Simulation summary

formula	space group	system	functional	result	experiment
MgTe	F-43m	-	B3PW91	computed band gap 3.60 eV	band gap = 3.5 eV (quoted in the Experimental column of Table 1)
Cu2Bi2O2SSe	P4mm	+2.4% uniaxial strain along [001]	r²SCAN+D3(BJ)	lattice constant a 3.847 Å; lattice constant c 8.948 Å; density 8.627 g/cm³; mean distance to the nearest neighbour 2.351 Å; shortest distance from S to its first shell of neighbours 2.351 Å; longest distance from S to its first shell of neighbours 2.351 Å	-
Na₂ThAs₂	P3̄m1	-	DFT-HSE06	electron effective mass 0.55 electron masses	-
AuNO₂F₆	P2/m	at 1.5 GPa	HSE06+D3(BJ)	computed band gap 4.29 eV	-
Hf₃S	R3̄c	lattice fixed to that of Ti₃S	LDA (VWN)	density of states within about 0.2 eV of the Fermi level 0.499 states/eV per atom	-
VWP2	P-3m1	-	r²SCAN-L	volume 14.0 Å³ per atom	-
BaSbO3	R-3	-2.25% biaxial strain in the (11-20) plane	HISS+SOC	computed smallest direct gap 3.397 eV; energy relative to the unstrained cell 11.26 meV/atom; mean in-plane stress, positive in tension -5.651 GPa	unstrained BaSbO3 (breathing-distorted cubic perovskite, Fm-3m): smallest direct gap = 2.54 eV (powder, 300 K, diffuse reflectance spectroscopy)
LiHgI3	C2/m	-	DFT-PBEsol	bulk modulus 16 GPa	-